Ag₂GeO₂ (C2/c, monoclinic)
functional: r2SCAN+rVV10
calculated Eg (direct): 1.734 eV

Zr3Mo3C4Si2 (P-3m1)
functional: revPBE
density of states N(E) averaged over approximately EF ± 0.4 eV: 0.486 states/eV per atom

BrClCs₂ (P4mm, tetragonal)
functional: PET-MAD-S 1.6 (machine-learned potential)
formation energy from the elements: -2.20 eV atom⁻¹

MoZrN2 (P4/mmm)
functional: vdW-DF
formation energy from the elements: -1.13 eV atom⁻¹

As₂B₃N (P3m1, trigonal)
functional: PBE
volume per atom: 11.4 Å³ per atom

LaMn2F11 (I4/mcm)
functional: r2SCAN
net spin moment: 0.00 μB per atom

NaMo6Se8 (R-3), +2% biaxial strain in the (10-10) plane
functional: PBEsol
unit-cell edge length c: 11.96 angstrom
theoretical density: 6.615 g cm⁻³
average nearest-neighbor distance: 2.550 angstrom
minimum first-shell distance around Se: 2.494 angstrom
maximum first-shell Se–neighbour separation r_max: 2.859 angstrom
out-of-plane strain ε⊥ for the (10-10) orientation: -2.227 %
observed: unstrained NaMo6Se8 (R-3): a = 9.572, c = 11.716 Å (300 K, diffraction)

CGeSiSn (Pmn2₁, orthorhombic), -3% [100] uniaxial strain
functional: PBEsol
maximum first-shell Si–neighbour separation r_max: 1.860 angstrom
mean lateral strain ε_lat: 0.499 %

Cd₄KP₃ (R-3m, rhombohedral), (0001) biaxial strain, ε = -3%
functional: PET-OMAD-S (machine-learned potential)
energy relative to the unstrained structure: 17.17 meV atom⁻¹
average in-plane stress (σxx + σyy)/2 (tensile > 0): -4.043 GPa

AlBN₂ (R3m, rhombohedral)
functional: PET-OMat-S (machine-learned potential)
volume per atom: 8.3 Å³ per atom

O₂SeSr₃ (P-3m1, trigonal)
functional: LAK
calculated Eg (direct): 2.643 eV

sodium yttrium bromide (Fm-3m, cubic)
functional: r2SCAN
remark: doubtful
directional harmonic mean hole mass ⟨1/mh*⟩⁻¹: 1.395 m_e

CdMg₂Se₄Zn (P4/mmm, tetragonal)
functional: PBEsol
frequency of the lowest Γ-point optical mode (negative values denote imaginary frequencies): -34.82 cm⁻¹

Ag (Fm-3m)
functional: EAM (force field)
G_Hill: 29.87 GPa
E_VRH: 81.78 GPa
single-crystal elastic constant C11: 124.8 GPa
single-crystal elastic constant C12: 93.82 GPa
single-crystal elastic constant C44: 46.28 GPa
ν_VRH: 0.369
observed: shear modulus 30.3 GPa (293 K, isotropic aggregate), Young's modulus 78 GPa, C11 124 GPa (single crystal, 300 K), C12 93.67 GPa (300 K, adiabatic), C44 44.8 GPa (single crystal, 293 K, ultrasonic), Poisson's ratio 0.37 (fcc, 298 K)

LaPt5 (P6/mmm)
functional: PBE
remark: doubtful
density of states N(E) averaged over approximately EF ± 0.2 eV: 0.626 states/eV per atom

BaMgSeTe (R3m, rhombohedral)
functional: SevenNet-l3i5+D3(BJ) (machine-learned potential)
formation energy from the elements: -1.45 eV atom⁻¹